Computed values

Q: What does r²SCAN+U give for FeTiO<sub>4</sub>H (space group No. 7)?
A: The volume is 9.2 Å³/atom.

Q: What does r²SCAN+rVV10 give for MgH<sub>4</sub>TeO<sub>6</sub> (space group No. 1)?
A: The volume is 8.5 Å³/atom.

Q: What does r²SCAN give for FeLa<sub>3</sub>Sb<sub>6</sub> (space group No. 12)?
A: The largest atomic moment is 2.90 μB, the magnetisation is 0.00 T, the size of the spin polarisation at Fermi level is 0.0 % and the lead of parallel spins over the best other order is -80 meV per magnetic atom.

Q: What does r²SCAN give for AgLi<sub>2</sub>O<sub>2</sub> (space group No. 115)?
A: The volume is 10.7 Å³/atom.

Task: estimate the HSE06 result for CsBrCl2 (space group R-3m).
Answer: theoretical band gap 3.62 eV

Q: What does r²SCAN give for PdF<sub>3</sub> (space group No. 167)?
A: The volume is 12.9 Å³/atom.
Experiment gives it a volume of 12.78 Å³/atom (diffraction).

Task: estimate the HSE06 result for ThLaKTe<sub>4</sub> (space group No. 24).
Answer: theoretical band gap 1.65 eV

Q: What does r²SCAN+U give for Mn2SnCl6 (space group Pnnm)?
A: The largest altermagnetic splitting is 0.22 eV, the mean altermagnetic splitting is 0.048 eV and the lead of the best altermagnetic order over the best other is 0.9 meV per magnetic atom.

Task: estimate the r²SCAN result for NbRhIr2 (space group P4/mmm).
Answer: density 16.39 g/cm³, energy above competing phases -3 meV/atom, cohesive energy 7.18 eV/atom and states at Fermi level 0.37 per eV per atom

Q: What does r²SCAN+U give for FeSbO<sub>4</sub> (space group No. 30)?
A: The volume is 10.9 Å³/atom.

Task: estimate the r²SCAN result for InAu<sub>2</sub>La<sub>2</sub> (space group No. 127).
Answer: density 9.77 g/cm³, energy above competing phases -19 meV/atom, cohesive energy 4.32 eV/atom and states at Fermi level 0.68 per eV per atom

Task: estimate the r²SCAN result for MoWF<sub>6</sub> (space group No. 225).
Answer: net magnetic moment 0.00 μB/atom

Q: What does r²SCAN give for NpCa<sub>3</sub>Si<sub>4</sub> (space group No. 25)?
A: The formation energy is -0.58 eV/atom.

Q: What does PBE give for GeTa4Te4 (space group Ibam)?
A: The formation energy is -0.36 eV/atom.

Task: estimate the r²SCAN result for Ni<sub>2</sub>Co<sub>2</sub>Fe<sub>4</sub>C (space group No. 139).
Answer: density 7.96 g/cm³, cohesive energy 4.98 eV/atom and states at Fermi level 0.617 per eV per atom

Task: estimate the r²SCAN result for YSnF7 (space group P21).
Answer: formation energy -3.51 eV/atom

Task: estimate the r²SCAN+rVV10 result for CsGaSi2O6 (space group I41/a).
Answer: density 3.70 g/cm³, energy above competing phases -11 meV/atom and cohesive energy 5.82 eV/atom

Q: What does r²SCAN give for Fe<sub>7</sub>B<sub>3</sub> (space group No. 186)?
A: The largest atomic moment is 2.52 μB, the magnetisation is 1.97 T, the size of the spin polarisation at Fermi level is 13 % and the lead of parallel spins over the best other order is 79 meV per magnetic atom.

Q: What does PBEsol+DMFT at 600 K with a fixed double counting give for CoThP (space group No. 194) (double counting: fixed, kelvin: 600)?
A: The magnetic ions' share of the states at the poorer edge of the gap by DMFT, taken as 0 if there is no gap or a wide band sets it is 0.0 %.

Q: What does derived from G0W0 with the Wannier-Mott model (from r²SCAN) give for Zn<sub>2</sub>SrP<sub>2</sub> (space group No. 164)?
A: The theoretical mismatch between the optical gap and 3.1 eV is 1.45 eV.

Q: What does r²SCAN+U+rVV10 give for CoBa<sub>2</sub>O<sub>3</sub>I (space group No. 129)?
A: The density is 5.91 g/cm³.

Q: What does r²SCAN give for Rh2Au6Ga3 (space group Immm) (no spin)?
A: The density is 14.79 g/cm³, the cohesive energy is 3.92 eV/atom and the states at Fermi level is 0.262 per eV per atom.

Q: What does r²SCAN give for Pt<sub>5</sub>CeP (space group No. 123)?
A: The volume is 16.9 Å³/atom.

Task: estimate the PBE result for MoLi<sub>2</sub>O<sub>4</sub> (space group No. 121).
Answer: density 2.94 g/cm³, energy above competing phases 56 meV/atom and cohesive energy 5.30 eV/atom
Experiment gives MoLi2O4 (R-3) a density of 3.03 g/cm³ (single crystal).